## In₃GaTe₂Se₂ (Cm)
PET-OMat-S+D3(BJ) (machine-learned potential) results
mean atomic volume: 31.3 Å3/atom

## TaNbP₂ (Imm2)
PET-MAD-S 1.6 (machine-learned potential) results
mean atomic volume: 15.8 Å3/atom

## Pt2Pd4GeSi2 (Amm2)
DFT-PBE results
mean atomic volume: 15.0 Å3/atom

## Sc₂AlN₃ (Immm)
SevenNet-0 (machine-learned potential) results
mean atomic volume: 10.6 Å3/atom

## AgW (Pm3̄m)
SevenNet-0 (machine-learned potential) results
mean atomic volume: 17.0 Å3/atom

## HfTaTe₄ (P2/m)
rev-vdW-DF2 results
mean atomic volume: 28.0 Å3/atom

## YAlO₃ (R3̄c)
DFT-PBE results
mean atomic volume: 10.4 Å3/atom
observed: YAlO3 (P63/mmc): volume = 12.34 Å³/atom (diffraction)

## Cs₂NaAlH₆ (Fm3̄m)
DFT-r2SCAN results
mean atomic volume: 15.8 Å3/atom

## GaAl₂P₃ (P3m1)
DFT-r2SCAN results
mean atomic volume: 20.5 Å3/atom

## BeBrCl (Ima2)
rev-vdW-DF2 results
mean atomic volume: 24.1 Å3/atom

## GeSc₂Te₄ (I4̄m2)
DFT-PBE results
mean atomic volume: 29.2 Å3/atom

## BaSrHfTiO₆ (P4/nmm)
DFT-r2SCAN results
mean atomic volume: 13.4 Å3/atom

## Mg₅ZnO₆ (Cmmm)
MACE-MPA-0+D3(BJ) (machine-learned potential) results
mean atomic volume: 9.4 Å3/atom

## PbCaH4 (Pmn21)
DFT-r2SCAN results
mean atomic volume: 13.0 Å3/atom

## rock-salt PbS
DFT-PBE results
mean atomic volume: 26.9 Å3/atom
observed: volume = 26.06 Å³/atom (250 K, diffraction)

## Zn2HfSnO6 (R3)
SevenNet-0 (machine-learned potential) results
mean atomic volume: 11.8 Å3/atom

## ScGaAlN₃ (I4mm)
PET-MAD-S 1.6 (machine-learned potential) results
mean atomic volume: 9.7 Å3/atom

## ZrTiH₂ (Pm)
vdW-DF-cx results
mean atomic volume: 11.3 Å3/atom

## SnGeO4 (P21212)
rigid-ion Morse (force field) results
mean atomic volume: 10.6 Å3/atom

## Ga₃NSb₂ (I4̄m2)
DFT-PBEsol results
mean atomic volume: 21.7 Å3/atom

## Pt₄BiSb₇ (R3)
DFT-r2SCAN results
mean atomic volume: 23.3 Å3/atom

## WP (P6̄m2)
DFT-PBEsol results
mean atomic volume: 14.3 Å3/atom
observed: WP (Pnma): volume = 14.39 Å³/atom (diffraction)

## GaIn₂N₃ (P3̄m1)
DFT-PBEsol results
mean atomic volume: 11.5 Å3/atom

## KTiPBr (R3m)
PET-OMat-S (machine-learned potential) results
mean atomic volume: 25.0 Å3/atom